Computed values

As measured, MgTiO3 (R-3) has a bulk modulus of 161 GPa (single crystal, high-pressure single-crystal X-ray diffraction). At the SCAN level, geikielite (MgTiO3) shows a bulk modulus B of 183 GPa. When InP (F-43m) is measured, the bulk modulus is 71 GPa (from measured elastic constants). According to LAK, zinc-blende InP has a bulk modulus B of 67 GPa. According to PBE+U, Reuss's bound, as under hydrostatic pressure, Cs2W3O9(TeO3) in P6_3, #173 has a bulk modulus B of 34 GPa. Experimentally, Be4B (P4/nmm) has a bulk modulus of 123 GPa (298 K, adiabatic). At the MS2 level, the beryllium boride Be4B in P4/nmm, #129 shows a bulk modulus B of 143 GPa. In the lab, InNbO4 (P2/c) shows a bulk modulus of 179 GPa (powder, synchrotron X-ray diffraction under pressure). At the r²SCAN+D3 level, wolframite InNbO4 shows a bulk modulus B of 184 GPa. Measurements on ZrO2 (P21/c) find a bulk modulus of 187 GPa (single crystal, average of single-crystal elastic constants from Brillouin scattering). At the HSE06+D3 level, monoclinic ZrO2 shows a bulk modulus B of 173 GPa. When Zr2Ni (I4/mcm) is measured, the bulk modulus is 119 GPa (CuAl2 type (C16), extrapolated to 0 K). At the RPBE level, C16 Zr2Ni in I4/mcm, #140 shows a bulk modulus B of 112 GPa. As measured, BiFeO3 (R3c) has a bulk modulus of 100 GPa (powder, synchrotron XRD in a diamond anvil cell at room temperature). According to revTPSS, rhombohedral BiFeO3 has a bulk modulus B of 118 GPa. At the revPBE level, cubic perovskite BaZrO3 shows a bulk modulus B of 141 GPa. In experiments on LiGdF4 (I41/a), the bulk modulus is 76 GPa (Birch-Murnaghan fit). According to revPBE+D3, scheelite-type LiGdF4 has a bulk modulus B of 76 GPa. In the lab, AgAuTe4 (P2/c) shows a bulk modulus of 41.1 GPa (low-pressure monoclinic P2/c, single crystal, 300 K, high-pressure XRD). At the rVV10 level, sylvanite AgAuTe4 shows a bulk modulus B of 35 GPa. In experiments on CuBr (F-43m), the bulk modulus is 36.6 GPa (powder, high-pressure neutron diffraction). According to optB88-vdW, γ-CuBr in F-43m has a bulk modulus B of 46 GPa.